Calculated properties

| compound | symmetry | case | method | result | experimental value |
|---|---|---|---|---|---|
| MnCo3 | No. 221 | - | LDA | density of states within about 0.2 eV of the Fermi level 1.324 states/eV per atom; mean Fermi velocity 2.905 10⁵ m/s; spin polarisation near the Fermi level 35.48 %; largest spin moment on one atom 1.689 μB | Co0.75Mn0.25 (alloy, Fm-3m): ordered moment 0.6 μB (for Co, average moment) |
| Ga2Bi2Te3 | No. 166 | - | PBE+D3(BJ) | formation energy -0.14 eV/atom | - |
| Fe4CoPdNi2 | No. 38 | (001)-plane biaxial strain: +1.5% | EAM (force field) | energy relative to the unstrained cell 3.115 meV/atom; mean in-plane stress, positive in tension 2.732 GPa | - |
| ScGa2AlO6 | R3 | +2.4% uniaxial strain along [0001] | PET-OMAD-S (machine-learned potential) | energy relative to the unstrained cell 4.594 meV/atom; uniaxial stress, positive in tension 6.160 GPa | - |
| ZrSnTe4 | - | isolated sheet | PBEsol | density of states within about 0.2 eV of the Fermi level 0.322 states/eV per atom | - |
| NbSiC2 | P3m1 | +1.5% uniaxial strain along [1-100], other dimensions held | CHGNet 0.3.0 (machine-learned potential) | energy relative to the unstrained cell 2.143 meV/atom; uniaxial stress, positive in tension 4.062 GPa | - |
| WMoN2 | P3m1 | - | PET-OMat-S (machine-learned potential) | volume 11.9 Å³/atom | - |
| HfZr2GeSe8 | No. 25 | - | MACE-MPA-0 (machine-learned potential) | lowest optical phonon at the zone centre (negative if imaginary) -75.27 cm⁻¹ | - |